DFT results

Crystal	Space group	Case	Method	Remark	Result	experiment
Hg7S2Se2Te3	R3m	-	Stillinger-Weber (force field)	-	average volume per atom 29.4 Å3/atom	-
LaMgAg2In2	P-3m1	-	SG4	-	N(E) within ~0.2 eV of E_F 0.587 states/eV per atom	-
Ruddlesden-Popper Zn2K3F7	-	+2.4% biaxial strain in the (100) plane	optB88-vdW	-	average volume per atom 15.4 Å3/atom	unstrained Zn2K3F7 (I4/mmm): volume = 14.60 Å³/atom (diffraction)
PbThRb2SeS3	Pm	-	r2SCAN+SOC	-	average volume per atom 31.2 Å3/atom	-
Ga7AlS8	P3m1	-0.5% uniaxial strain along [11-20]	r2SCAN+rVV10	-	average volume per atom 21.5 Å3/atom	-
GaRh5CoMo	Pmmm	-	PBEsol	-	E_form -0.28 eV/atom	-
GaZnScHf	F-43m	-	HSE06	-	average volume per atom 18.3 Å3/atom	-
ordered ZnTe0.25S0.75	P6_3mc	-	PBEsol	-	electron effective mass m* 0.15 m_e	-
zinc orthostannate	I-42m	-	SevenNet-0+D3(BJ) (machine-learned potential)	-	E_form -1.42 eV/atom	-
MnP-type palladium monosilicide	Pnma	-2.4% uniaxial strain along [001]	HSE06	-	lowest Γ-point phonon frequency excluding acoustic modes (imaginary reported as negative) 91.22 cm⁻¹	-
HgCu2GeSe2Te2	Fmm2	-1.6% biaxial strain in the (010) plane	LDA	-	average volume per atom 24.4 Å3/atom	-
Cs2NaInBr4	P2/m	-	HSE06	-	avg. NN distance at the Cs site (6 neighbors) 3.613 Å	-
yttrium orthoaluminate perovskite	-	-1.2% uniaxial strain along [100]	rMS-RPBEl	-	average volume per atom 10.4 Å3/atom	unstrained YAlO3 (P63/mmc): volume = 12.34 Å³/atom (diffraction)
Ta2ScLuO8	C2	on the lattice of YLuTa2O8	r2SCAN	-	lowest Γ-point phonon frequency excluding acoustic modes (imaginary reported as negative) 91.70 cm⁻¹; average high-frequency dielectric constant 4.603; mean long-wavelength refractive index 2.145	-
AlScPAs	R3m	+1% biaxial strain in the (11-20) plane, other dimensions held	PBEsol	-	calculated lowest direct band-gap energy E_dir 1.390 eV	-
ordered Pd4Sn0.5Ge0.5	C2/m	-	revTPSS	doubtful: it includes the strain energy of another functional's geometry	energy of mixing ΔE_mix (reference states: Pd4Sn and Pd4Ge, both in space group Cmmm) 19.77 meV/atom	-